Calculated properties

Crystal, Symmetry, Case, Functional, Remark, Result, measured
NiAs-type molybdenum mononitride, P6_3/mmc, -, PBE+D3(BJ), -, atomic volume 9.8 Å^3/atom, MoN (P63mc): volume 10.01 Å³/atom (diffraction)
tin carbide (SnC), P6_3mc, -, GW (G0W0@PBE), -, calculated band-gap energy 1.29 eV, -
MnCoFe6, Pmm2, P = 8 GPa, PBE, -, density of electronic states g(E) within roughly 0.2 eV on either side of the Fermi level 1.227 states/eV per atom, -
ordered Hf0.75Zr0.25O2, Amm2, -, PBEsol, doubtful, orientationally averaged effective hole mass (harmonic average) 1.273 mₑ, -
ordered Zn0.5Cd0.5Te, P-4m2, P = 4.5 GPa, HSE06@PBE, -, calculated minimum direct band gap 1.928 eV, -
cesium germanium bromide (CsGeBr3), R3m, same cell size and shape as CsGeCl3, r2SCAN, -, effective mass of electrons 0.08 mₑ, -
AlVRe2, F-43m, -, PBEsol, -, unit cell dimension a 6.075 Å; theoretical density 13.34 g cm⁻³; mean nearest-neighbor separation 2.631 Å; distance from aluminum to the closest atom in its first coordination shell 2.631 Å; maximum first-shell Al–neighbour separation r_max 2.631 Å, -
SrAg2Al2, I4/mmm, -, revPBE, -, calculated band-gap energy 0.00 eV, -
Na4IrO4, I4/m, at 10 GPa, PBEsol, -, relative volume change -12.03 %, -
WReS4, -, "nanosheet, biaxial in-plane strain ε = +1%", LDA, -, calculated band-gap energy 0.00 eV, -
In2AlAsSb2, P3m1, -, PBE+D4, -, atomic volume 31.0 Å^3/atom, -
LiMg6MnO8, P4/mmm, +2% (100) biaxial strain, PBEsol, "doubtful: the average over energy may be far from the value at the Fermi level itself, and can even change the other way", spin polarization near the Fermi level 56.92 %, -
CaF2-type nickel disilicide, -, "+2.4% uniaxial deformation along [001], cell otherwise fixed", MACE-MPA-0 (machine-learned potential), -, E_strained − E_unstrained 4.984 meV/atom; applied uniaxial stress (σ > 0 for tension) 4.808 GPa, -
rock-salt cesium fluoride, Fm-3m, P = 3 GPa, r2SCAN, -, unit cell dimension a 5.835 Å; theoretical density 5.078 g cm⁻³; mean nearest-neighbor separation 2.918 Å; distance from cesium to the closest atom in its first coordination shell 2.918 Å; maximum first-shell Cs–neighbour separation r_max 2.918 Å; relative volume change -8.666 %, "CsF (Fm-3m) at ambient pressure: density 4.64 g/cm³ (single crystal); CsF (rock-salt, Fm-3m) at ambient pressure: a = 6.01 Å (298 K)"
CoNi2CuAl4, Pmmm, -0.75% [001] uniaxial strain, PBEsol, -, atomic volume 11.9 Å^3/atom, -
HfMoSe2Te2, P2/m, -, rev-vdW-DF2, -, theoretical density 7.785 g cm⁻³; mean nearest-neighbor separation 2.660 Å; unit cell dimension a 6.203 Å; unit-cell edge length b 3.584 Å; c 6.600 Å; lattice angle β of the conventional cell 91.98 °, -